O<sub>6</sub>Si<sub>2</sub>Sn in C222, No. 21, (100) plane strained biaxially by +1.5% | HSE06@PBE | calculated band gap: 4.85 eV
InSn<sub>3</sub> in Fm-3m, No. 225, under uniaxial strain of +1.6% in the [111] direction, other dimensions fixed | r2SCAN | mean distance to the nearest neighbour: 3.288 Å | shortest distance from Sn to its first shell of neighbours: 3.286 Å | longest distance from Sn to its first shell of neighbours: 3.346 Å
LaMnCuIr2As12 in P-1 | SevenNet-0 (machine-learned potential) | bulk modulus: 109 GPa
Hf<sub>2</sub>S<sub>10</sub>SnZr<sub>2</sub> in P-3m1, No. 164 | PBE+D3(BJ) | hole mass (harmonic mean over directions): 0.709 m_e
Pb2HgH6 in I4/mmm | PBEsol | density of states at the Fermi level: 0.206 states/eV per atom
rock-salt TiN in Fm-3m, +1.5% uniaxial strain along [111], other dimensions held | MEAM (force field) | lowest optical phonon at the zone centre (negative if imaginary): 532.0 cm⁻¹
As<sub>2</sub>GaIn<sub>2</sub>P in P3m1, No. 156, +2% [0001] uniaxial strain | PBEsol | volume: 25.7 Å³/atom
CdO<sub>6</sub>OsSr<sub>2</sub> in Fm-3m, No. 225 | MACE-MPA-0 (machine-learned potential) | bulk modulus: 119 GPa
IrPtSi<sub>2</sub> in Pmn2<sub>1</sub>, No. 31, (001) plane strained biaxially by -2% | r2SCAN | density of states within about 0.2 eV of the Fermi level: 0.119 states/eV per atom
Be4TiV in F-43m, +2.4% biaxial strain in the (110) plane, other dimensions held | CHGNet 0.3.0 (machine-learned potential) | energy relative to the unstrained cell: 12.09 meV/atom | mean in-plane stress, positive in tension: 7.418 GPa
AgBrPSc in R3m, No. 160 | HSE06 | calculated band gap: 2.30 eV
MnFe4Co3 in Cmm2 | PBE | density of states within about 0.2 eV of the Fermi level: 1.014 states/eV per atom | spin polarisation near the Fermi level: -11.80 % | largest spin moment on one atom: 2.589 μB
Al<sub>6</sub>AsP<sub>5</sub> in P3m1, No. 156, (0001) plane strained biaxially by -1% | PBEsol | static permittivity: 10.6
BiCu<sub>6</sub>Ga in P-6m2, No. 187, (0001) plane strained biaxially by +1% | AM05 | calculated band gap: 0.00 eV
C<sub>5</sub>Hf<sub>2</sub>Nb<sub>2</sub>V in R3m, No. 160 | PBE | calculated band gap: 0.00 eV
MoSe<sub>3</sub>Y in P3m1, No. 156, +3.6% biaxial strain parallel to (0001), zero out-of-plane strain | PBE+D3(BJ) | density of states within about 0.2 eV of the Fermi level: 0.449 states/eV per atom | spin polarisation near the Fermi level: -41.43 % | largest spin moment on one atom: 1.628 μB | energy relative to the unstrained cell: 11.53 meV/atom | mean in-plane stress, positive in tension: 1.985 GPa
cementite (Fe3C) in Pnma, -1% uniaxial strain along [001] | PBE | density of states within about 0.4 eV of the Fermi level: 0.859 states/eV per atom | spin polarisation near the Fermi level: -18.61 % | largest spin moment on one atom: 2.002 μB | energy relative to the unstrained cell: 0.744 meV/atom | uniaxial stress, positive in tension: -2.088 GPa
AgP<sub>2</sub>Ta in R-3m, No. 166 | PBEsol | volume: 16.5 Å³/atom
C<sub>2</sub>Ge<sub>3</sub>Sn<sub>3</sub> in R3m, No. 160 | revPBE | volume: 21.4 Å³/atom
Al<sub>2</sub>As<sub>2</sub>GaP in I-4m2, No. 119 | PBE+D3(BJ) (remark: doubtful) | mean electron mass: 0.16 m_e
anatase titania, under uniaxial strain of +2% in the [110] direction, other dimensions fixed | PET-OMat-S+D3(BJ) (machine-learned potential) (remark: without LO-TO splitting) | top optical phonon: 596 cm-1; vs measured: unstrained TiO2 (anatase, I41/amd): highest zone-centre phonon = 639 cm⁻¹ (powder, Raman)
monoclinic hafnia in P2<sub>1</sub>/c, No. 14, (001) plane strained biaxially by -2.25% | r2SCAN (remark: doubtful) | hole mass (harmonic mean over directions): 3.229 m_e | energy relative to the unstrained cell: 16.83 meV/atom
GaInS<sub>3</sub> in R-3, No. 148, -1.5% [0001] uniaxial strain | PBE | energy relative to the unstrained cell: 1.489 meV/atom | uniaxial stress, positive in tension: -1.524 GPa
Ta4BC in I422, +4.5% shear strain between [001] and [100] | r2SCAN | mean distance to the nearest neighbour: 2.401 Å | shortest distance from C to its first shell of neighbours: 2.401 Å | longest distance from C to its first shell of neighbours: 2.483 Å